Computed values

A Li<sub>i</sub><sup>×</sup> center in M-carbon (C) (pure-element reservoirs, 32-atom supercell) was studied in MACE-MPA-0 (machine-learned potential), where its formation enthalpy equals 2.87 eV.
Within PBEsol, the (010) surface plane of monoclinic HgK<sub>2</sub>Cl<sub>4</sub> (C2/m) (4.2 Å thick) is found to have a theoretical energy band gap of 3.48 eV.
monoclinic Hg<sub>2</sub>Sn<sub>4</sub>SeS<sub>2</sub>Te<sub>3</sub> (Pm) was studied in HSE06, where its V/N equals 30.3 A^3/atom.
The (10-10) surface plane of hexagonal Cd<sub>3</sub>Gd (P6<sub>3</sub>/mmc) (11.4 Å thick) was studied in PBEsol, where its average nearest-neighbor distance equals 3.006 Å, its slab thickness between the outermost nuclei equals 9.062 Å and its minimum interatomic distance equals 2.959 Å.
Within SOGGA, orthorhombic CuTiB (Cmcm) is found to have a DOS near E<sub>F</sub> (about ±0.4 eV) of 0.324 states/eV per atom.
A C<sub>i</sub><sup>×</sup> center in tetragonal Pd<sub>12</sub>Zr<sub>3</sub>Mg (P4/mmm) (supercell size: 32 atoms) was studied in MS1, where its DOS near E<sub>F</sub> (about ±0.4 eV) equals 0.389 states/eV per atom.
Within HSE06, a W<sub>V</sub> center in orthorhombic V<sub>2</sub>Mg<sub>3</sub>O<sub>8</sub> (Cmce) (1/4 substitution) is found to have a theoretical largest energy gap near the Fermi level of 2.474 eV, a theoretical energy gap between occupied and unoccupied states of 2.344 eV, a cell spin magnetic moment of 1 μB and a highest spin moment of any atom of 0.784 μB. In experiments on undoped V2Mg3O8 (Cmce), the optical gap is 3.85 eV (fundamental absorption boundary, optical absorption).
A Co<sub>Ni</sub> center (site 1 of 2) in monoclinic Ni<sub>3</sub>Mg<sub>2</sub>O<sub>8</sub> (C2/m) (1/6 substitution) was studied in PBEsol (remark: doubtful), where its theoretical largest energy gap near the Fermi level equals 0.404 eV.
Within HSE06, a P<sub>O</sub> center (3-fold site) in monoclinic InSr<sub>2</sub>SbO<sub>6</sub> (C2/m) (1/18 substitution) is found to have a theoretical largest energy gap near the Fermi level of 1.509 eV, a theoretical energy gap between occupied and unoccupied states of 1.509 eV, a cell spin magnetic moment of 1 μB and a highest spin moment of any atom of 0.490 μB. Experiment gives undoped InSr2SbO6 (P21/c) a band gap of 4.2 eV (powder, diffuse reflectance).
A V<sub>P</sub><sup>×</sup> center (next to 6 Hf and 3 Ti) in trigonal TiHfP (P31m) (supercell size: 27 atoms) was studied in rev-vdW-DF2, where its DOS near E<sub>F</sub> (about ±0.4 eV) equals 0.731 states/eV per atom.
Within BEEF-vdW, an In<sub>Sr</sub> center in orthorhombic CuSrO<sub>2</sub> (1/8 substitution) is found to have a DOS near E<sub>F</sub> (about ±0.4 eV) of 0.237 states/eV per atom.
Within r²SCAN+D3(BJ), a freestanding sheet of monoclinic Sb<sub>2</sub>STe<sub>2</sub> (Pm) (2-layer) (remark: doubtful) is found to have an electron affinity χ of 4.79 eV.
Within HSE06, a neutral N vacancy in RbC2N2I3 (Pmmn) (32-atom cell) (remark: doubtful) is found to have a theoretical largest energy gap near the Fermi level of 1.686 eV.
Within MS0, a W<sub>Sc</sub> center in tetragonal ZrScN<sub>2</sub> (P4/mmm) (dopant: W, 25%) is found to have a DOS near E<sub>F</sub> (about ±0.4 eV) of 0.282 states/eV per atom.
orthorhombic CuCs<sub>3</sub>FrBr<sub>3</sub> (Amm2) was studied in PBEsol, where its average nearest-neighbor distance around Cs (CN = 6) equals 3.608 Å.
tetragonal Ag<sub>5</sub>Ti (P4/mmm) was studied in r2SCAN, where its unit-cell parameter a equals 2.890 Å, its c equals 12.31 Å, its theoretical density equals 9.482 g cm⁻³, its average nearest-neighbor distance equals 2.887 Å and its average nearest-neighbor distance around Ti (CN = 12) equals 2.886 Å.